Computed values

Formula  Space group  System  experimental value  Method  Remark  Result
LuLaSi<sub>2</sub>O<sub>7</sub>  C2, No. 5  -  -  revTPSS  -  average electron effective mass 0.48 m0
Ga3AlAs4  Cm  -  Ga0.75Al0.25As (alloy, F-43m): band gap = 1.81 eV (film, 300 K, direct, reflectivity)  HSE06@PBE  -  computed band gap E<sub>g</sub> 1.54 eV
NiCoFe<sub>2</sub>  P4/mmm, No. 123  under uniaxial strain of -1.5% in the [100] direction  -  PET-OMat-S (machine-learned potential)  -  elastic strain energy 0.751 meV per atom; applied uniaxial stress (σ > 0 for tension) -1.181 GPa
PdPtGeSi  Pmn2<sub>1</sub>, No. 31  -  -  DFT-LDA  -  volume per atom 15.1 Å³/atom
ScN  P6<sub>3</sub>/mmc, No. 194  (0001)-plane biaxial strain: -0.75%  unstrained ScN (phase not stated): density = 4.21 g/cm³ (theoretical density, cubic)  DFT-LDA  -  cell length a 3.632 Å; c-axis length 4.430 Å; calculated density 3.869 g/cm³; mean nearest-neighbour distance 2.097 Å; shortest bond length from Sc to its first coordination sphere 2.097 Å; longest center-to-vertex distance in the Sc coordination polyhedron 2.215 Å
Ga<sub>3</sub>Sc<sub>4</sub>BN<sub>8</sub>  Pm, No. 6  under 6 GPa  -  GGA-PBE  -  average electron effective mass 0.35 m0
Tl3AsS3  R3m  at 0.5 GPa  Tl3AsS3 (R3m) at ambient pressure: a = 9.571, c = 6.989 Å (single crystal, single-crystal diffraction); Tl3AsS3 (ellisite, R3m) at ambient pressure: density = 7.1 g/cm³ (synthetic)  GGA-PBEsol  -  cell length a 9.390 Å; c-axis length 6.923 Å; calculated density 7.389 g/cm³; mean nearest-neighbour distance 2.582 Å; shortest bond length from Tl to its first coordination sphere 3.001 Å; longest center-to-vertex distance in the Tl coordination polyhedron 3.008 Å
zinc-blende CdTe  F-43m  +0.5% uniaxial strain along [111]  -  GGA-PBEsol  -  elastic strain energy 0.091 meV per atom; applied uniaxial stress (σ > 0 for tension) 0.258 GPa
MgZnO2  P4/mmm  +3% biaxial strain in the (001) plane  -  LAK  doubtful  min. optical phonon freq. at Γ (imag. as negative) 227.1 1/cm
VCl3  -  sheet, +2.4% biaxial strain in its plane  -  r²SCAN  -  net magnetization 0.50 μB per atom
ZrZnO<sub>2</sub>Se  P4/mmm, No. 123  same cell size and shape as CdZrO<sub>2</sub>Se  -  GGA-PBEsol  -  near-Fermi-level density of states (DOS, window half-width ≈ 0.2 eV) 0.283 states/eV per atom
H<sub>2</sub>CdGeO<sub>4</sub>  Pm, No. 6  -  -  GGA-PBEsol  -  hole eff. mass (directional harmonic avg.) 1.500 m0; G<sub>H</sub> 61.23 GPa; E<sub>Hill</sub> 160.0 GPa; Poisson's ratio ν<sub>H</sub> in the Hill approximation 0.307; isotropic aggregate V<sub>P</sub> 6.132 km/s